First-principles data

Formula & Space group & Functional & Result & experimental value \\
\hline
K7O2Br3 & I4/mmm & the Bethe-Salpeter equation (on r2SCAN's bands) & binding energy of the lowest singlet exciton by the Bethe-Salpeter equation 0.658 eV; height of the first bright exciton above the lowest singlet 0.000 meV; total oscillator strength of the first bright exciton 0.17 per nm³; best-polarised oscillator strength of the first bright exciton 0.3 per nm³; height of the lowest singlet exciton above the lowest triplet 21.5 meV & - \\
AgRhS2 & C2/m & r2SCAN & magnetic moment 0.00 μB per atom & - \\
ilmenite-type CdO3Sn & - & HSE06 & formation energy -1.46 eV per atom & - \\
As2Mg2Pb & P-3m1, No. 164 & r2SCAN+rVV10 & density 5.55 g/cm³; energy above competing phases 10 meV/atom; cohesive energy 3.12 eV/atom & - \\
LiGa & P4/mmm & r2SCAN & volume 15.4 Å³ per atom & LiGa (Fd-3m): volume = 14.54 Å³/atom (diffraction) \\
CaLa4N4O & R3m, No. 160 & G₀W₀@r2SCAN & least direct gap by G0W0 from r2SCAN 1.98 eV; excess of the least direct gap over the band gap by G0W0 from r2SCAN 0.00 eV & - \\
GeHSc & Cmcm, No. 63 & r2SCAN & volume 13.2 Å³ per atom & - \\
Rh2O3(II)-type Al2O3 & - & r2SCAN & share of the lattice thermal conductivity that is tunnelling between modes at 300 K by the Boltzmann equation in r2SCAN 4 %; ratio of the best direction's lattice thermal conductivity to the worst's at 300 K by the Boltzmann equation in r2SCAN 1.20; share of the heat-carrying phonons' scattering that is by four-phonon collisions at 300 K by the Boltzmann equation in r2SCAN 3 % & - \\
rhombohedral BaBiO3 & - & r2SCAN & magnetic moment 0.00 μB per atom & - \\
Be3DyPt2 & P6/mmm, No. 191 & r2SCAN & volume 14.2 Å³ per atom & - \\
N3ThV & R3c, No. 161 & r2SCAN & formation energy -1.49 eV per atom & - \\
Ag2PtCl6 & P-31m & r2SCAN+rVV10 & field gradient Vzz at Cl 27.65 10²¹ V/m²; asymmetry η of the gradient at Cl 0.35; quadrupole resonance frequency of ³⁵Cl 27.85 MHz; quadrupole coupling of ³⁵Cl 54.62 MHz & - \\